Simulation summary

At the DFT-PBE level, the (010) facet of Al<sub>2</sub>Ni<sub>3</sub>Sb<sub>2</sub> (Cm) (9.8 Å film) shows a calculated bandgap energy of 0.00 eV.
According to DFT-PBE, CdMg (P3m1) has a density of states within about 0.4 eV of the Fermi energy of 0.383 states/eV per atom.
At the PET-OMat-S (machine-learned potential) level, Ni<sub>2</sub>CoFe (Pmmm) (remark: without LO-TO splitting) shows a highest Γ-point phonon frequency of 272 cm^-1.
At the DFT (LDA) level, Ge<sub>5</sub>Si<sub>7</sub> (Cm) shows a calculated largest gap near E<sub>F</sub> of 0.558 eV and a calculated occupied-unoccupied gap of 0.558 eV.
At the PET-OMat-S (machine-learned potential) level, Cu<sub>2</sub>NiPt (C2/m) (remark: without LO-TO splitting) shows a highest Γ-point phonon frequency of 252 cm^-1.
According to DFT (LDA), a (11-20) surface slab of Ga<sub>2</sub>PSb (about 8 Å thick ({110} on the underlying cubic axes), with Bi for the outermost Sb) has an ionization potential (IP) of 4.77 eV.
According to DFT-PBE, Mg<sub>3</sub>CaF<sub>8</sub> (Immm) has a cell volume per atom of 12.6 Å^3/atom.
According to TPSS, AlGa<sub>2</sub>In<sub>2</sub>Sb<sub>3</sub>As<sub>2</sub> (Cm) (remark: doubtful: it includes the strain energy of another functional's geometry) has an energy of mixing ΔE<sub>mix</sub> (reference states: In<sub>2</sub>Ga<sub>2</sub>AlSb<sub>5</sub> and In<sub>2</sub>Ga<sub>2</sub>AlAs<sub>5</sub>, both in space group Cm) of 16.54 meV per atom.
According to DFT-PBE, a neutral vacant Zr site (VZr) (site 2 of 2) in AlGaZr<sub>4</sub>C<sub>2</sub> (P-6m2) (32-atom cell) has an average nearest-neighbor outward relaxation at the defect site of 0.140 Å and a largest atomic shift in the host crystal of 0.189 Å.
At the PET-OMat-S+D3(BJ) (machine-learned potential) level, YAlN2 (P4/mmm) shows a C44 of 146.7 GPa.
According to DFT-PBEsol, the (100) surface of K2Na3Cl5 (I4/mmm) (8.4 Å film) has an E<sub>surf</sub> of 0.25 J/m².
At the DFT (LDA) level, N on the C site (NC) in Si<sub>4</sub>CGe<sub>3</sub> (P1) (1 in 4) shows a substitution energy of -2.09 eV.
At the DFT (LDA) level, a two-dimensional structure of SnZrS<sub>2</sub>Se<sub>2</sub> (Pm) (1 layer) shows a cleaving energy of 0.21 J/m².
According to PET-OMAD-S (machine-learned potential), InSc<sub>3</sub>YN<sub>5</sub> (Cm) has a cell volume per atom of 12.1 Å^3/atom.
According to DFT-PBEsol, a neutral Pd antisite on the Pt site (PdPt) in PtPdSTe (Pmm2) (32-atom cell) (remark: doubtful) has a density of states within about 0.4 eV of the Fermi energy of 0.229 states/eV per atom.
At the PBE+D3(BJ) level, ε-InSe (P-6m2) (under +1.5% of biaxial strain in the (0001) plane) shows a cell parameter a of 4.085 Å and a length of lattice vector c of 16.36 Å. As measured, unstrained InSe (P-6m2) has a = 4.005, c = 16.64 Å (X-ray diffraction).
At the DFT-PBE level, the (11-20) facet of TaC (P6<sub>3</sub>mc) (8.6 Å film) shows an E<sub>surf</sub> of 2.18 J/m². Experiment gives TaC (phase not stated) a mean surface energy of 1.29 J/m² (1373 K).
According to rev-vdW-DF2, a neutral Cl interstitial in Mg3ICl5 (P31m) (27-atom cell) has a net spin magnetisation per cell of 1 μ_B and a max. atomic spin moment m<sub>s</sub> of 0.382 μ_B.
According to DFT-HSE06, a sheet of BAs (Fmm2) (3 layers) has a calculated E<sub>g</sub>^dir of 0.930 eV. In experiments on bulk BAs (F-43m), the smallest direct gap is 4.12 eV (298 K, ellipsometry).
At the MACE-MPA-0 (machine-learned potential) level, Ti3SnO8 (C222) shows a Hill-averaged shear modulus G<sub>H</sub> of 51.79 GPa, a Hill-averaged Young's modulus of 141.1 GPa, an energy of mixing ΔE<sub>mix</sub> (reference states: SnO<sub>2</sub> and TiO<sub>2</sub>, both in space group I41/amd) of 22.55 meV per atom, a Poisson's ratio (Voigt–Reuss–Hill average) of 0.362, a polycrystalline P-wave velocity of 7.409 km s⁻¹ and a shear sound speed (polycrystalline) of 3.448 km s⁻¹.
At the rev-vdW-DF2 level, a two-dimensional structure of Mo<sub>2</sub>WTaS<sub>8</sub> (Cm) (2 layers) shows a density of states within about 0.2 eV of the Fermi energy of 0.312 states/eV per atom.
At the DFT-HSE06 level, the (010) surface of Mg5S3Se2 (Cm) (6.1 Å film) shows a calculated E<sub>g</sub>^dir of 3.790 eV.
At the DFT-PBEsol level, the (100) facet of W<sub>2</sub>Nb (Fmmm) (8.0 Å film) shows a density of states within about 0.2 eV of the Fermi energy of 1.017 states/eV per atom.
At the DFT-r2SCAN level, a neutral vacant S site (VS) in Ga<sub>2</sub>S<sub>2</sub>Te (I4<sub>1</sub>md) (40-atom cell) shows an average nearest-neighbor outward relaxation at the defect site of 0.043 Å and a largest atomic shift in the host crystal of 1.048 Å.